Sc3GaO6 [R3, No. 146] by PBEsol -> mean atomic volume 11 Å3/atom
ZrAl2BaO6 [R32, No. 155] by PBE+U -> mean atomic volume 11 Å3/atom
Al3NO3 [R-3m], +2% uniaxial strain along [0001] by PBEsol -> mean atomic volume 9 Å3/atom
AlB7N8 [Imm2, No. 44] by MACE-MPA-0+D3(BJ) (machine-learned potential) (remark: doubtful: it relaxed to a cell whose proportions differ from the given one's by over 8%) -> mean atomic volume 11 Å3/atom
VHfO4 [Pmmn, No. 59], external pressure of 8 GPa by SevenNet-0 (machine-learned potential) -> mean atomic volume 10 Å3/atom
SnNa4O3 [Cc, No. 9] by PBEsol+D3(BJ) -> mean atomic volume 16 Å3/atom
CoBiO2S [P4mm, No. 99] by PBE (remark: doubtful) -> mean atomic volume 15 Å3/atom
AlTi [C2/m, No. 12] by MACE-MPA-0 (machine-learned potential) -> mean atomic volume 16 Å3/atom
Ge2CO2 [I-4m2, No. 119] by PBE+D3(BJ) -> mean atomic volume 12 Å3/atom
PtZrS4 [P2/m, No. 10], -1.5% (100) biaxial strain by PET-OMAD-S+D3(BJ) (machine-learned potential) -> mean atomic volume 18 Å3/atom
Fe2Ba2OS2F2 [I4/mmm, No. 139] by PET-OMat-S (machine-learned potential) -> mean atomic volume 19 Å3/atom [experiment: volume 18.03 Å³/atom (diffraction)]
hcp Ir [P63/mmc], at 10 GPa by r2SCAN -> mean atomic volume 14 Å3/atom [experiment: Ir (Fm-3m) at ambient pressure: volume 14.15 Å³/atom (diffraction)]
rock-salt LiBr [Fm-3m, No. 225], external pressure of 1.5 GPa by SevenNet-0 (machine-learned potential) -> mean atomic volume 20 Å3/atom [experiment: LiBr (Fm-3m) at ambient pressure: volume 20.81 Å³/atom (diffraction)]
ordered Si1.5Ge1.5N4 [R3, No. 146] by PBE -> mean atomic volume 11 Å3/atom
B2 PdCu [Pm-3m], at 12 GPa by PBE -> mean atomic volume 13 Å3/atom [experiment: PdCu (Pm-3m) at ambient pressure: volume 13.34 Å³/atom (diffraction)]
SnSTe [P3m1], +2% uniaxial strain along [0001] by r2SCAN+D3(BJ) -> mean atomic volume 28 Å3/atom
CoFe2 [Fmmm] by AM05 -> mean atomic volume 11 Å3/atom
PdFe [P63/mmc, No. 194], +2% (0001) biaxial strain by MEAM (force field) -> mean atomic volume 14 Å3/atom
Ti4B3C [Pm, No. 6], +2.4% (001) biaxial strain by PET-OMAD-S (machine-learned potential) -> mean atomic volume 10 Å3/atom
LiCuIn2Se4 [I-4], -2.4% biaxial strain in the (001) plane by PBE -> mean atomic volume 26 Å3/atom
Cs2Se [Pnma], started as Pnma by PBEsol -> mean atomic volume 43 Å3/atom
NbKH3 [Pm-3m, No. 221], +2% (111) biaxial strain by PBEsol -> mean atomic volume 12 Å3/atom
hcp Mg, +2% (0001) biaxial strain by PBE -> mean atomic volume 24 Å3/atom [experiment: unstrained Mg (P63/mmc): volume 23.24 Å³/atom (diffraction)]
NbSi4C5 [Imm2, No. 44], external pressure of 4 GPa by PBEsol -> mean atomic volume 11 Å3/atom
WMoS4 [P-6m2], -1% biaxial strain in the (0001) plane by rev-vdW-DF2 -> mean atomic volume 18 Å3/atom
Ga2InAs3 [P3m1, No. 156], +1.6% (10-10) biaxial strain by PBEsol+D4 -> mean atomic volume 24 Å3/atom
NaHMn2O5 [Cm] by PBE (remark: not the ground state) -> mean atomic volume 12 Å3/atom
Mg2AsCl [R3m], +1.5% biaxial strain in the (0001) plane by LAK -> mean atomic volume 27 Å3/atom
WS2 [P63/mmc, No. 194], uniaxial strain ∥ [1-100]: +4.5% by PET-OMat-S+D3(BJ) (machine-learned potential) -> mean atomic volume 18 Å3/atom [experiment: unstrained WS2 (P63/mmc): volume 17.68 Å³/atom (diffraction)]
Sn4Cd2S3Se3 [P2/m, No. 10], +2% (100) biaxial strain by PBEsol -> mean atomic volume 24 Å3/atom
Ni3Au3Fe2 [Pmmm, No. 47] by LDA -> mean atomic volume 13 Å3/atom
SnBaCO [P3m1, No. 156] by PBEsol -> mean atomic volume 20 Å3/atom